AlIrU (space group P-62m, hexagonal) by DFT-r2SCAN => magnetization M 0.00 Bohr magnetons per atom [experiment: saturation moment per atom 0.32 μB (magnetization)]
ordered Sn<sub>0.4</sub>Ge<sub>0.6</sub>Te (space group R3m, rhombohedral) by r²SCAN+rVV10 => magnetization M 0.00 Bohr magnetons per atom